AlMn2B2 MAB phase(100), thickness t = 10.1 Å by DFT (PBE) => mean nearest-neighbor separation 2.008 Å, geometric slab thickness excluding atomic radii 8.839 Å, minimum nearest-neighbour distance 1.745 Å
α-AlCaF5 (space group C2/c), Ge(Al), 1-in-4 replacement by DFT (PBE) => energy of substitution 6.3 eV
Ge3SiO8 (space group P2) by RPBE => calculated width of the largest electronic gap close to E_F 2.245 eV, calculated ε(lowest unoccupied) − ε(highest occupied) 2.245 eV
Al3Ga3P2As4 (space group Cm) by GFN1-xTB (tight binding) => arithmetic mean of the Voigt and Reuss shear moduli 32.18 GPa, E_Hill 82.69 GPa, Poisson's ratio (Voigt–Reuss–Hill average) 0.285, hardness (Vickers, empirical estimate) 4.859 GPa
ZnO(10-10), thickness t = 11.4 Å by DFT (PBE) => E_vac − E_CBM 4.9 eV [measured: electron affinity = 4.6 eV ((10-10) face)]
InS (space group P-6m2), neutral Vac(In) (site 2 of 2), in-plane strain: +3% biaxial, plane: (0001), cell size: 32 atoms, μ_In at the In-rich limit by PET-OMat-S+D3(BJ) (machine-learned potential) => E_form 2.8 eV
Ni9PtFe2 (space group P-3m1) by PW91 => electronic DOS in a window of about ±0.4 eV centered on the Fermi energy 1.074 states/eV per atom, spin polarisation near the Fermi level -56.03 %, largest on-site spin moment 2.945 μ_B
CrNaSe2 (space group R-3m) by PW91 => largest on-site spin moment 2.863 μ_B [measured: ordered moment = 2.36 μB (for Cr, powder neutron diffraction)]
Pb8SeS7, sheet by optB88-vdW => calculated band gap 1.7 eV
VHfTi2O8 (space group Pm) by HSEsol => largest on-site spin moment 0.978 μ_B
Cd4Te3Se (space group P6_3mc) by r2SCAN+D4 (remark: doubtful: it includes the strain energy of another functional's geometry) => formation enthalpy -0.6 eV per atom
FePt, slab model of the (110) surface, approximately 8 Å thick, with Co on the outermost Fe sites by DFT-LDA => net spin moment 1.4 μ_B/atom